We ran G0W0 with the Bethe-Salpeter equation (from r2SCAN) on PbCs₂O₃ (Cmcm) and found that its calculated optical band gap (G0W0-BSE) is 2.66 eV, its lowest G₀W₀-BSE excitation energy at Q = 0 is 2.72 eV and its calculated exciton binding energy E_b accounted for in the optical band gap is 0.77 eV. When GaNaCs₂H₆ (Fm-3m) is calculated with G0W0 with the Bethe-Salpeter equation (from r2SCAN) (remark: estimated for the indirect exciton, with the direct one at 3.21 eV), the calculated optical band gap (G0W0-BSE) is 2.75 eV. When KH₂AsO₄ (Fdd2) is calculated with G0W0 with the Bethe-Salpeter equation (from r2SCAN), the calculated optical band gap (G0W0-BSE) is 6.27 eV, the lowest G₀W₀-BSE excitation energy at Q = 0 is 6.27 eV and the calculated exciton binding energy E_b accounted for in the optical band gap is 1.49 eV. When Cu₃Sc₃Sb₄ (I-43d) is calculated with G0W0 with the Wannier-Mott model (from r2SCAN) (remark: with the Wannier-Mott model standing in for that equation), the calculated optical band gap (G0W0-BSE) is 0.64 eV. When MgSiO₃ perovskite is calculated with G0W0 with the Bethe-Salpeter equation (from r2SCAN) (remark: estimated for the indirect exciton, with the direct one at 9.05 eV), the calculated optical band gap (G0W0-BSE) is 8.96 eV. Experiment gives MgSiO3 (enstatite, Pbca) a band gap of 8.8 eV (300 K, normal-incidence specular reflectance). When GaP3O9 (Cc) is calculated with G0W0 with the Bethe-Salpeter equation (from r2SCAN), the calculated optical band gap (G0W0-BSE) is 8.06 eV, the lowest G₀W₀-BSE excitation energy at Q = 0 is 8.09 eV and the calculated exciton binding energy E_b accounted for in the optical band gap is 0.92 eV. We ran G0W0 with the Bethe-Salpeter equation (from r2SCAN) on hexagonal perovskite Ta₄Ba₅O₁₅ and found that its calculated optical band gap (G0W0-BSE) is 4.53 eV, its lowest G₀W₀-BSE excitation energy at Q = 0 is 4.56 eV and its calculated exciton binding energy E_b accounted for in the optical band gap is 0.56 eV. In experiments on it, the optical gap is 4.06 eV (undoped). We ran G0W0 with the Bethe-Salpeter equation (from r2SCAN) on MoMgLaKO₆ (P2₁/m) (remark: estimated for the indirect exciton, with the direct one at 3.21 eV) and found that its calculated optical band gap (G0W0-BSE) is 3.13 eV. When NbLi₆PS₈ (F-43m) is calculated with G0W0 with the Bethe-Salpeter equation (from r2SCAN), the calculated optical band gap (G0W0-BSE) is 3.49 eV, the lowest G₀W₀-BSE excitation energy at Q = 0 is 3.49 eV and the calculated exciton binding energy E_b accounted for in the optical band gap is 1.91 eV. We ran G0W0 with the Bethe-Salpeter equation (from r2SCAN) on NdKSiS₄ (P2₁) (remark: estimated for the indirect exciton, with the direct one at 4.00 eV; 4f levels left out) and found that its calculated optical band gap (G0W0-BSE) is 3.93 eV. We ran G0W0 with the Bethe-Salpeter equation (from r2SCAN) on calcite-type AlBO₃ (remark: estimated for the indirect exciton, with the direct one at 8.27 eV) and found that its calculated optical band gap (G0W0-BSE) is 8.14 eV. We ran G0W0 with the Bethe-Salpeter equation (from r2SCAN) on Ca₂SeCl₂ (P-3m1) (remark: estimated for the indirect exciton, with the direct one at 5.41 eV) and found that its calculated optical band gap (G0W0-BSE) is 4.86 eV. When Ga2B3P5O20 (C2) is calculated with G0W0 with the Bethe-Salpeter equation (from r2SCAN) (remark: estimated for the indirect exciton, with the direct one at 8.33 eV), the calculated optical band gap (G0W0-BSE) is 8.21 eV. When Ca2Al2SiO7 (P21) is calculated with G0W0 with the Bethe-Salpeter equation (from r2SCAN) (remark: estimated for the indirect exciton, with the direct one at 6.99 eV), the calculated optical band gap (G0W0-BSE) is 6.61 eV. Experiment gives Ca2Al2SiO7 (tetragonal, P-421m) an optical gap of 5.74 eV (powder, host absorption edge, undoped, diffuse reflectance). When ZrCs₂Cl₆ (Fm-3m) is calculated with G0W0 with the Bethe-Salpeter equation (from r2SCAN), the calculated optical band gap (G0W0-BSE) is 4.62 eV, the lowest G₀W₀-BSE excitation energy at Q = 0 is 4.64 eV and the calculated exciton binding energy E_b accounted for in the optical band gap is 1.88 eV. Measurements on ZrCs2Cl6 (Fm-3m) find an optical gap of 4.77 eV (nanostructure, UV-visible absorption onset). When NbNa₇SiSe₈ (P1) is calculated with G0W0 with the Bethe-Salpeter equation (from r2SCAN), the calculated optical band gap (G0W0-BSE) is 2.47 eV, the lowest G₀W₀-BSE excitation energy at Q = 0 is 2.49 eV and the calculated exciton binding energy E_b accounted for in the optical band gap is 0.82 eV. When Li₂C₂O₄ (P-1) is calculated with G0W0 with the Bethe-Salpeter equation (from r2SCAN) (remark: estimated for the indirect exciton, with the direct one at 4.39 eV), the calculated optical band gap (G0W0-BSE) is 4.13 eV. When ilmenite-type BiNaO₃ is calculated with G0W0 with the Bethe-Salpeter equation (from r2SCAN) (remark: estimated for the indirect exciton, with the direct one at 2.72 eV), the calculated optical band gap (G0W0-BSE) is 2.57 eV. As measured, it has a band gap of 2.62 eV. We ran G0W0 with the Bethe-Salpeter equation (from r2SCAN) on K4Se3 (R-3m) and found that its calculated optical band gap (G0W0-BSE) is 2.35 eV, its lowest G₀W₀-BSE excitation energy at Q = 0 is 2.35 eV and its calculated exciton binding energy E_b accounted for in the optical band gap is 0.82 eV. We ran G0W0 with the Wannier-Mott model (from r2SCAN) on Pb₂Na₂CsCl₇ (P4/mmm) (remark: with the binding by the Wannier-Mott model) and found that its calculated optical band gap (G0W0-BSE) is 3.82 eV. When SnHf₂Ba₃O₉ (P-3m1) is calculated with G0W0 with the Bethe-Salpeter equation (from r2SCAN) (remark: estimated for the indirect exciton, with the direct one at 6.05 eV), the calculated optical band gap (G0W0-BSE) is 5.84 eV. We ran G0W0 with the Bethe-Salpeter equation (from r2SCAN) on vacancy-ordered double perovskite ZrCs₂Br₆ (Fm-3m) and found that its calculated optical band gap (G0W0-BSE) is 3.78 eV, its lowest G₀W₀-BSE excitation energy at Q = 0 is 3.80 eV and its calculated exciton binding energy E_b accounted for in the optical band gap is 1.37 eV. Measurements on ZrCs2Br6 (Fm-3m) find an optical gap of 3.76 eV (nanostructure, UV-visible absorption onset). We ran G0W0 with the Bethe-Salpeter equation (from r2SCAN) on Li₂H₂SeS (Pma2) and found that its calculated optical band gap (G0W0-BSE) is 4.92 eV, its lowest G₀W₀-BSE excitation energy at Q = 0 is 4.92 eV and its calculated exciton binding energy E_b accounted for in the optical band gap is 0.69 eV. We ran G0W0 with the Bethe-Salpeter equation (from r2SCAN) on CsCl₂ (I4/mmm) and found that its calculated optical band gap (G0W0-BSE) is 2.83 eV, its lowest G₀W₀-BSE excitation energy at Q = 0 is 2.83 eV and its calculated exciton binding energy E_b accounted for in the optical band gap is 1.80 eV. We ran G0W0 with the Wannier-Mott model (from r2SCAN) on ScAgSeS (R3m) (remark: estimated for the indirect exciton, with the direct one at 3.01 eV, and with the binding by the Wannier-Mott model) and found that its calculated optical band gap (G0W0-BSE) is 2.27 eV. When KSi₂O₅H (P2₁2₁2₁) is calculated with G0W0 with the Bethe-Salpeter equation (from r2SCAN), the calculated optical band gap (G0W0-BSE) is 7.73 eV, the lowest G₀W₀-BSE excitation energy at Q = 0 is 7.74 eV and the calculated exciton binding energy E_b accounted for in the optical band gap is 1.07 eV. When NaCaAsO4 (Pnma) is calculated with G0W0 with the Bethe-Salpeter equation (from r2SCAN), the calculated optical band gap (G0W0-BSE) is 6.09 eV, the lowest G₀W₀-BSE excitation energy at Q = 0 is 6.09 eV and the calculated exciton binding energy E_b accounted for in the optical band gap is 1.01 eV. When α-ScO₂H is calculated with G0W0 with the Bethe-Salpeter equation (from r2SCAN), the calculated optical band gap (G0W0-BSE) is 6.65 eV, the lowest G₀W₀-BSE excitation energy at Q = 0 is 6.71 eV and the calculated exciton binding energy E_b accounted for in the optical band gap is 0.97 eV. We ran G0W0 with the Bethe-Salpeter equation (from r2SCAN) on Al₂MgH₈ (P-3m1) (remark: estimated for the indirect exciton, with the direct one at 7.10 eV) and found that its calculated optical band gap (G0W0-BSE) is 6.78 eV. When K₄SeBr₂ (R-3m) is calculated with G0W0 with the Bethe-Salpeter equation (from r2SCAN) (remark: estimated for the indirect exciton, with the direct one at 3.78 eV), the calculated optical band gap (G0W0-BSE) is 3.68 eV. When BaB4O7 (C2) is calculated with G0W0 with the Bethe-Salpeter equation (from r2SCAN) (remark: estimated for the indirect exciton, with the direct one at 9.12 eV), the calculated optical band gap (G0W0-BSE) is 8.93 eV. We ran G0W0 with the Bethe-Salpeter equation (from r2SCAN) on SnCdSeCl₂ (Cmcm) and found that its calculated optical band gap (G0W0-BSE) is 3.38 eV, its lowest G₀W₀-BSE excitation energy at Q = 0 is 3.42 eV and its calculated exciton binding energy E_b accounted for in the optical band gap is 0.23 eV.